As1 Br1 Hg3 S4 (P6<sub>3</sub>mc) / HSE06 / a-axis lattice constant 7.492 Å / c 10.126 Å [lab value: a = 7.437, c = 9.347 Å (single crystal, 293 K, single-crystal X-ray diffraction)]
LiGaSe2 (Pna21) / rVV10 / a-axis lattice constant 6.971 Å / b-axis length 8.301 Å / c 6.671 Å [lab value: a = 6.832, b = 8.237, c = 6.535 Å (diffraction, on the paper's own axes)]
cubic CsPbCl3 (Pm-3m) / r2SCAN+D4 / a-axis lattice constant 5.654 Å [lab value: a = 5.599 Å (cubic perovskite, above 47 C)]
stibiocolumbite (NbSbO<sub>4</sub>) / HSEsol / a-axis lattice constant 5.505 Å / b-axis length 4.891 Å / c 11.763 Å [lab value: a = 5.557, b = 4.932, c = 11.795 Å (diffraction, on the paper's own axes)]
beta-NaFeO2-type lithium gallium sulfide / rVV10 / a-axis lattice constant 6.586 Å / b-axis length 7.863 Å / c 6.293 Å [lab value: a = 6.516, b = 7.864, c = 6.221 Å (powder X-ray diffraction, on the paper's own axes)]
β-KBiSe<sub>2</sub> / revTPSS / a-axis lattice constant 4.268 Å / c 23.211 Å [lab value: a = 4.264, c = 23.029 Å (298 K, diffraction)]
spinel cadmium thiochromite (Fd-3m) / vdW-DF2 / a-axis lattice constant 10.569 Å [lab value: a = 10.247 Å (cubic spinel, 300 K, X-ray diffraction)]
Na2In2GeSe6 (Cc) / vdW-DF3-opt2 / a-axis lattice constant 12.758 Å / b-axis length 8.107 Å / c 12.871 Å / interaxial angle β 109.09 °
C15 NbCr<sub>2</sub> (Fd-3m) / revPBE / a-axis lattice constant 6.976 Å [lab value: a = 6.99 Å]
In1 P2 Se6 Tl1 (P-1) / r2SCAN / a-axis lattice constant 6.532 Å / b-axis length 7.839 Å / c 12.267 Å / unit cell angle ∠(b, c) 101.51 ° / interaxial angle β 93.66 ° / interaxial angle gamma 111.76 °
marcasite-type osmium diphosphide / r2SCAN+D3 / a-axis lattice constant 5.085 Å / b-axis length 5.889 Å / c 2.926 Å [lab value: a = 5.101, b = 5.902, c = 2.918 Å (diffraction, on the paper's own axes)]
Nb2 O15 Pb2 Se4 (C2/c) / PBE / a-axis lattice constant 27.010 Å / b-axis length 7.224 Å / c 7.839 Å / interaxial angle β 94.26 °
L21 Ni<sub>2</sub>TiSn / optB86b-vdW / a-axis lattice constant 6.075 Å [lab value: a = 6.095 Å (full-Heusler cubic, powder)]
intermetallic Pd<sub>2</sub>TiIn (Fm-3m) / r2SCAN / a-axis lattice constant 6.414 Å [lab value: a = 6.365 Å]
L12 FePd<sub>3</sub> / BEEF-vdW / a-axis lattice constant 3.924 Å [lab value: a = 3.853 Å (AuCu3 type, partially ordered, 9% Pd on Fe sites, X-ray powder diffraction)]
alpha-tetraphosphorus trisulfide / r2SCAN+D4 / a-axis lattice constant 10.477 Å / b-axis length 9.603 Å / c 13.778 Å [lab value: a = 10.456, b = 9.548, c = 13.625 Å (diffraction, on the paper's own axes)]